Simulation summary

Within rSCAN, Pb2TeS in P4/mmm, No. 123 is found to have a polycrystalline shear modulus in the Voigt-Reuss-Hill approximation of 28.29 GPa, an isotropic Young's modulus in the Voigt–Reuss–Hill (VRH) scheme of 71.28 GPa, a ν (Hill average) of 0.260, a longitudinal sound velocity vl (polycrystalline) of 3.364 km/s, a polycrystalline shear wave velocity of 1.916 km/s and a Debye temperature derived from elastic moduli of 202.0 K.
Within PBEsol, CsRbSnF6(11-20) surface in P3m1, No. 156 (9.3 Å thin film) is found to have a computed smallest valence-to-conduction band gap at the same k-point of 5.073 eV.
Within optB88-vdW, a neutral missing sulfur atom (site 1 of 4) in WMo3S8 in Pmm2, No. 25 (24-atom supercell) is found to have a computed energy gap between occupied and unoccupied states of 0.182 eV.
The (100) surface of Mg3SSeTe in Imm2 (4.3 Å film) was studied in PBEsol (remark: doubtful: the cells may differ in a second way, such as a distortion that only some of them made, so their differences needn't come from the stated change), where its electron affinity χ equals 3.1 eV.
In experiments on Ga4PAs3 (alloy, F-43m), the band gap is 1.72 eV (film, photoluminescence). Ga4PAs3 in Amm2, No. 38 was studied in PBEsol, where its computed max. energy gap near EF equals 0.703 eV and its computed energy gap between occupied and unoccupied states equals 0.703 eV.
A neutral missing oxygen atom (site 4 of 5) in Y2GeSiO7 in Cm, No. 8 (33-atom supercell, referenced to the pure elements) was studied in MACE-MPA-0+D3(BJ) (machine-learned potential), where its E_f equals 4.4 eV.
The (010) surface of HfTiSi4 in Amm2 (3.6 Å film) was studied in PBEsol (remark: doubtful: it includes the strain energy of another functional's geometry), where its specific surface energy equals 2.2 J/m2.
Within PBE, the (100) surface of Y2Sc2InN5 in C2/m (4.8 Å film) is found to have a mean NN distance of 2.091 Å, a geometric slab thickness excluding atomic radii of 3.646 Å and a minimum nearest-neighbour distance of 2.025 Å.
SrCeO3 (strontium cerate) in P3m1, No. 156 was studied in HSE06, where its computed smallest valence-to-conduction band gap at the same k-point equals 3.548 eV.
Within PET-OMat-S (machine-learned potential), InAlAsSb(11-20) surface in R3m, No. 160 (6.4 Å thin film) is found to have a specific surface energy of 0.4 J/m2.
FeNi3B2 in Fmm2 was studied in PBE, where its unit cell dimension a equals 4.223 Å, its b-axis lattice constant equals 7.126 Å, its c equals 7.069 Å, its D_calc equals 7.916 g/cc, its mean NN distance equals 2.133 Å and its minimum nearest-neighbour distance equals 2.112 Å.
A neutral missing tin atom in K2SnO3 (potassium stannate) in Pnma, No. 62 (24-atom supercell) was studied in LDA, where its computed max. energy gap near EF equals 1.436 eV and its computed energy gap between occupied and unoccupied states equals 0.000 eV.
CSi2(10-10) surface in P-3m1, No. 164 (11.1 Å thin film) was studied in Tersoff (force field), where its specific surface energy equals 1.5 J/m2.
Manganese incorporated on the ruthenium sublattice in half-Heusler TaRuSb (on 1 of 8 sublattice sites) was studied in r²SCAN, where its total spin magnetic moment of the cell equals 1 μB and its largest atomic spin magnetic moment equals 1.453 μB.
Within PBEsol, the (100) facet of Sb2Te3 (antimony telluride) in Immm, No. 71 (4.3 Å thin film) (remark: doubtful) is found to have a DOS within ~0.2 eV of EF of 0.485 states/eV per atom.
As measured, C (P63/mmc) has a band gap of 0.0 eV (film, 1 layer, electrical transport in field-effect transistors). A free-standing 2D crystal of graphite (carbon) in P63/mmc, No. 194 (2L) was studied in SCC-DFTB+LJ (tight binding), where its computed energy band gap equals 0.0 eV.